Simulation summary

Task: estimate the PBEsol+D3(BJ) result for BaCu2AlS4 (I-42m) (remark: doubtful: it includes the strain energy of another functional's geometry).
Answer: formation energy -1.0 eV per atom

Q: What does r²SCAN give for Sn4Zn2S3Se3 (P3m1) (at the lattice parameters of Hg4Zn2S3Se3) (remark: without LO-TO splitting)?
A: The highest zone-center phonon is 328 cm⁻¹.

Q: What does r²SCAN give for EuCa3Zn2 (P4mm)?
A: The formation energy is -0.2 eV per atom.

Task: estimate the PBEsol result for Nb3W3Mo3Mn2Fe (Imm2).
Answer: volume 15 Å³ per atom

Q: What does HISS give for Ta5Ru (Cmmm) ([100] axis strained uniaxially by +1.5%)?
A: The density of states within about 0.2 eV of the Fermi level is 0.665 states/eV per atom, the energy relative to the unstrained cell is 2.251 meV/atom and the uniaxial stress, positive in tension is 2.995 GPa.

Task: estimate the GFN1-xTB (tight binding) result for SnGe3Si6 (I-4m2) ([110] axis strained uniaxially by -2%).
Answer: lowest optical phonon at the zone centre (negative if imaginary) 39.80 cm⁻¹

Q: What does MACE-MPA-0 (machine-learned potential) give for MgCdSe2 (P-4m2) ((001) biaxial strain, ε = -2.4%)?
A: The energy relative to the unstrained cell is 4.542 meV/atom and the mean in-plane stress, positive in tension is -1.082 GPa.

Task: estimate the r²SCAN result for rutile GeO2 (P42/mnm) (+1.6% uniaxial strain along [001]).
Answer: calculated smallest direct gap 2.224 eV
Experiment gives unstrained GeO2 (rutile, P42/mnm) a band gap of 4.68 eV (10 K, optical absorption).